DFT results

| Formula | Space group | System | expt. | Functional | Remark | Debye temperature (elastic) [K] |
|---|---|---|---|---|---|---|
| lonsdaleite (carbon) | - | - | C (diamond, Fd-3m): Debye temperature 1860 K (approximate value) | r2SCAN meta-GGA | - | 2284 |
| La4SnPTe2 | P2/m, monoclinic | - | - | r2SCAN meta-GGA | - | 241.6 |
| MgHgSeTe | Pmm2 | - | - | DFT (PBEsol) | - | 161.6 |
| CrVO4-type gallium orthophosphate | - | - | - | DFT (PBEsol) | - | 627.4 |
| Mg3Hg2Se5 | I-4m2 | - | - | DFT (PBEsol) | - | 185.2 |
| ordered Ba0.5Sr0.5GeSe2 | P2/m, monoclinic | - | - | DFT (PBEsol) | - | 259.5 |
| InCoS2 | R-3m, rhombohedral | - | - | DFT (PBEsol) | - | 276.7 |
| Y2Pd2O5 | P42/m, tetragonal | - | - | DFT (PBEsol) | - | 388.9 |
| Sc2Co2Al | Immm, orthorhombic | - | - | r2SCAN meta-GGA | - | 375.5 |
| Ca2MgRu2 | Immm, orthorhombic | - | - | r2SCAN meta-GGA | - | 314.3 |
| PbGeAs2O8 | C2/m, monoclinic | same cell size and shape as BaGeAs2O8 | - | DFT (PBEsol) | - | 349.4 |
| HgPbSe | P3m1, trigonal | - | - | r2SCAN meta-GGA | - | 103.5 |
| IrGe | P21/c, monoclinic | - | IrGe (Pnma): Debye temperature 160 K (polycrystal, calorimetric, T^3 term of normal-state low-temperature heat capacity) | DFT (PBEsol) | - | 316.9 |
| ScRu2BP | Cmcm, orthorhombic | same cell size and shape as YRu2BP | - | r2SCAN meta-GGA | - | 397.2 |
| BaIr2Ga5 | Immm, orthorhombic | same cell size and shape as BaNi2Ga5 | - | r2SCAN meta-GGA | - | 261.5 |
| LuAgSe2 | P-421m | - | - | DFT (PBEsol) | - | 229.8 |
| In4AlP3Sb2 | Imm2 | - | - | PET-MAD-S 1.6 (machine-learned potential) | - | 258.3 |
| TaPd3 | Pmmn, orthorhombic | same cell size and shape as TaNi3 | - | r2SCAN meta-GGA | - | 481.9 |
| Y2GaAlN4 | C2/m | - | - | r2SCAN meta-GGA | - | 525.7 |
| HfPdFeGa | F-43m | - | - | DFT (PBEsol) | not the ground state | 277.3 |
| MgAg2TiSe4 | I-4 | - | - | HSE06 hybrid DFT | - | 177.2 |
| InGaNAs | Pmm2 | - | - | MACE-MPA-0 (machine-learned potential) | doubtful: it relaxed to a cell whose proportions differ from the given one's by over 8% | 230.4 |
| Cu3TaS3Te | R3m, rhombohedral | - | - | DFT (PBEsol) | - | 260.7 |
| KGaBr6 | P1, triclinic | same cell size and shape as RbGaBr6 | - | r2SCAN meta-GGA | - | 81.74 |